Calculated properties

With r²SCAN, we obtain for Mg2Zn4Se3Te3 (P3m1, trigonal) a computed Eg^dir of 1.231 eV.
With GW (G0W0@PBE), we obtain for AlBN2 (P3m1, trigonal) (uniaxially strained by -3% along [11-20], zero transverse strain) a computed Eg^dir of 6.662 eV.
Calculations on GaLuO3 (R3, rhombohedral) with r2SCANh yield a computed Eg^dir of 4.772 eV.
With HSEsol, we obtain for Pb2SSe (R-3m) a computed Eg^dir of 0.805 eV. When PbS0.5Se0.5 (alloy, Fm-3m) is measured, the band gap is 0.33 eV (300 K).
With GW (G0W0@PBE), we obtain for cubic perovskite AgTaO3 ((001) plane strained biaxially by +3%) a computed Eg^dir of 3.446 eV.
With PBEsol0, we obtain for rhombohedral BaTiO3 (+4.5% [0001]/[11-20] shear strain) a computed Eg^dir of 4.997 eV. Measurements on unstrained BaTiO3 (tetragonal, P4mm) find a smallest direct gap of 3.05 eV (single crystal, 298 K, from k^2 extrapolation, optical absorption edge).
Calculations on Sc2GeHfO6 (R-3, rhombohedral) (at a pressure of 3 GPa) with PBEsol yield a computed Eg^dir of 2.694 eV.
With r²SCAN, we obtain for ordered Ge0.2Si0.8 (R3m, rhombohedral) ((0001) plane strained biaxially by +0.75%) a computed Eg^dir of 1.443 eV.
With GW (G0W0@PBE), we obtain for Al3PAs2 (I-4m2, tetragonal) a computed Eg^dir of 2.497 eV.
Calculations on Ge2Y2Te5 (P-3m1, trigonal) with HSE06 yield a computed Eg^dir of 1.291 eV.
Calculations on 2H-WSe2 (under uniaxial strain of -1.2% in the [0001] direction) with optB88-vdW yield a computed Eg^dir of 1.414 eV. Experiment gives unstrained WSe2 (2H, P63/mmc) a smallest direct gap of 1.71 eV (77 K, A exciton transition energy, exciton binding not added).
With PBE0@PBE, we obtain for orthorhombic InS a computed Eg^dir of 2.875 eV. In the lab, InS (Pnnm) shows a smallest direct gap of 2.58 eV (orthorhombic, single crystal, 10 K, optical absorption).
With HSE06@PBE, we obtain for Sr2InNbO6 (P4/mmm, tetragonal) a computed Eg^dir of 3.800 eV.
Calculations on MgZrS3 (P1) with GW (G0W0@PBE) yield a computed Eg^dir of 1.493 eV.
Calculations on Ti2N2O (Cmc21, orthorhombic) with B3LYP yield a computed Eg^dir of 3.575 eV.
Calculations on SnSi5C6 (P3m1) (+1.6% uniaxial strain along [0001]) with GFN1-xTB (tight binding) yield a computed Eg^dir of 2.598 eV.